Simulation summary

B1WC predicts that S1 Te3 Zn4 (space group R3m) has a computed smallest direct gap of 1.377 eV. AM05 predicts that TiHfCN (space group Pmm2) (on the lattice of TiNbCN) has a density of states within about 0.2 eV of the Fermi energy of 0.647 states/eV per atom and an average v_F of 2.766 10⁵ m/s. PBEsol predicts that CuAu-type NiPt has a density of states within about 0.2 eV of the Fermi energy of 1.540 states/eV per atom, an average v_F of 3.243 10⁵ m/s, a degree of spin polarisation around E_F of -42.32 % and a largest atomic spin magnetic moment of 0.693 Bohr magnetons. As measured, Ni0.5Pt0.5 (alloy, Fm-3m) has an ordered moment of 0.28 μB (for Ni, magnetic diffuse neutron scattering). PBEsol predicts that Ag1 Cu1 S6 Sc2 Sn2 (space group Cm) (-1% uniaxial deformation along [100]) has a softest optical mode frequency at q = 0 (negative if unstable) of 21.15 cm-1. LDA predicts that Ca1 Ge3 Mg1 (space group Pmn2₁) (remark: doubtful: it includes the strain energy of another functional's geometry) has a formation enthalpy of -0.23 eV/atom. r²SCAN+rVV10+SOC gives LaCuSb (space group I41md) a computed band-gap energy of 0.00 eV. r²SCAN predicts that In1 Nb1 Rb1 Te4 Tl1 (space group I222) has a density ρ of 5.480 g/cm^3, a mean distance to the closest neighbouring atom of 2.942 Å, a unit-cell parameter a of 8.203 Å, a b lattice parameter of 8.368 Å, a length of lattice vector c of 8.899 Å and an avg. NN distance at the Rb site (14 neighbors) of 4.013 Å. HSE06 predicts that Ga2 Li2 S3 Se1 (space group C2) (+4.5% shear, axes [001] and [010]) has a computed smallest direct gap of 3.903 eV. PBEsol gives MgZnSSe (space group R3m) (+1.5% biaxial strain in the (10-10) plane) an ε(0) of 8.7. HISS+SOC predicts that Cu2 Mg1 S3 Se1 Si1 (space group Cm) has an incompressibility of 74 GPa. HSE06 gives InGaAl2Sb4 (space group P-42m) a computed band-gap energy of 0.93 eV. r²SCAN gives chalcopyrite CuInSe2 (space group I-42d) a unit-cell parameter a of 5.804 Å, a length of lattice vector c of 11.67 Å, a density ρ of 5.681 g/cm^3, a mean distance to the closest neighbouring atom of 2.472 Å and an average distance between In and its 4 nearest neighbours of 2.621 Å. Experiment gives it a = 5.789, c = 11.612 Å (chalcopyrite, 298 K) and a density of 5.77 g/cm³ (chalcopyrite). HSE06 predicts that Mg3 O4 Zn1 (space group P6̄m2) (+1% uniaxial deformation along [112̄0]) has a computed band-gap energy of 4.11 eV. HSE06 predicts that SrSnSSe (space group Pmm2) has a formation enthalpy of -1.33 eV/atom. HSE06 predicts that O3 Sr1 (space group Aea2) (+1.5% shear, axes [100] and [010]) has a computed smallest direct gap of 4.418 eV. PBEsol gives Au1 Lu1 O1 (space group P4/nmm) a volume of 16.5 Å^3/atom. r²SCAN predicts that Cu1 Hf2 Sn1 (space group P4/mmm) has a computed band-gap energy of 0.00 eV. r²SCAN+SOC predicts that Pd4 Se1 (space group P4̄2₁c) has a density of states within about 0.2 eV of the Fermi energy of 0.464 states/eV per atom. r²SCAN+D3(BJ)-ATM predicts that SrInAlSe4 (space group P4/nbm) has a volume of 28.4 Å^3/atom. SCAN gives Mg1 Pb2 S1 Se3 Sn1 (space group Pm) a formation enthalpy of -0.73 eV/atom. LDA predicts that In2GaTe2Se (space group P-3m1) has a formation enthalpy of -0.32 eV/atom. PBEsol gives Cu2 Ge1 Sn1 Y2 (space group P6̄m2) a volume of 19.8 Å^3/atom. vdW-DF-C09 predicts that Cu₃As (tricopper arsenide) (space group P6₃22) has a formation enthalpy of 0.31 eV/atom. Experimentally, Cu3As (phase not stated) has a formation enthalpy of -2.8 kcal/mol (298 K). HSE06 predicts that Ge1 Si3 (space group P4̄m2) (-0.75% biaxial strain parallel to (001)) has a computed band-gap energy of 0.88 eV.